With HSE03, we obtain for MnP-type PdSi (-3.6% biaxial strain in the (100) plane) a calculated band gap Eg of 0.0 eV. Measurements on unstrained PdSi (B31, Pnma) find a band gap of 0 eV (a metal, no gap).
With HISS, we obtain for La₄O in #221 (-0.8% biaxial strain in the (110) plane) a calculated band gap Eg of 0.0 eV.
With DFT-HSE06, we obtain for ZrSnO₄ in #113 (2 + 2 superlattice) a calculated band gap Eg of 4.5 eV.
With WC, we obtain for TaMoC₂ in #174 (on the lattice of TaNbC2) a calculated band gap Eg of 0.0 eV.
Calculations on AlBN2 in P-4m2 (at 7.5 GPa) with DD-RSH-CAM yield a calculated band gap Eg of 5.3 eV.
Calculations on SrF₂ in #189 with GLLB-SC yield a calculated band gap Eg of 12.5 eV.
Calculations on PtHgF6 in R-3 with evGW0@r2SCAN yield a calculated band gap Eg of 4.7 eV.
With LDA (VWN), we obtain for Sc₂MnNiAu₈ in #139 a calculated band gap Eg of 0.0 eV.
Calculations on Al4P2AsSb in Amm2 (-1.5% biaxial strain in the (001) plane) with DFT (LDA) yield a calculated band gap Eg of 0.3 eV.
Calculations on HfNbFe in #74 with AM05 yield a calculated band gap Eg of 0.0 eV.
Calculations on ThSeF₂ in #59 with revM06 yield a calculated band gap Eg of 5.1 eV.
Calculations on TaMoSe₂Te₂ in #156 (+1.6% biaxial strain in the (0001) plane, other dimensions held) with DFT-HSE06 yield a calculated band gap Eg of 0.0 eV.
Calculations on MgAl2SnO6 in R3 with DFT-HSE06 yield a calculated band gap Eg of 5.2 eV.
Calculations on cubic Cu₃N (+2.25% biaxial strain in the (001) plane) with DFT-HSE06 yield a calculated band gap Eg of 1.1 eV. In the lab, unstrained Cu3N (anti-ReO3, Pm-3m) shows an optical gap of 1.92 eV (UV-vis absorption).
With DFT-HSE06, we obtain for SnGeSi₆ in #25 a calculated band gap Eg of 0.8 eV.
With r2SCANh, we obtain for AcInSe₂ in #11 a calculated band gap Eg of 2.2 eV.
With M06, we obtain for NaLa₂TaS₃O₃ in #7 a calculated band gap Eg of 4.0 eV.
With HISS, we obtain for TaNbBi₂ in #25 (+1% biaxial strain in the (010) plane) a calculated band gap Eg of 0.0 eV.
Calculations on SbGa₂Al₃As₆ in #156 with DFT-HSE06 yield a calculated band gap Eg of 0.3 eV.
Calculations on LiHf₂Ti in #123 with HISS yield a calculated band gap Eg of 0.0 eV.
Calculations on Sn₂Pb₂SeTe₃ in #160 with DFT (LDA) yield a calculated band gap Eg of 0.2 eV.
Calculations on HfTiMoCu in #216 with DFT-HSE06 yield a calculated band gap Eg of 0.0 eV.
Calculations on SrZnO₂ in #152 with DFT-r2SCAN yield a calculated band gap Eg of 2.7 eV. When SrZnO2 (Pnma) is measured, the band gap is 3.95 eV (nanostructure, optical absorption edge).
Calculations on GaAlSeS in #156 (-2% biaxial strain in the (0001) plane) with DD-r2SCANH yield a calculated band gap Eg of 2.5 eV.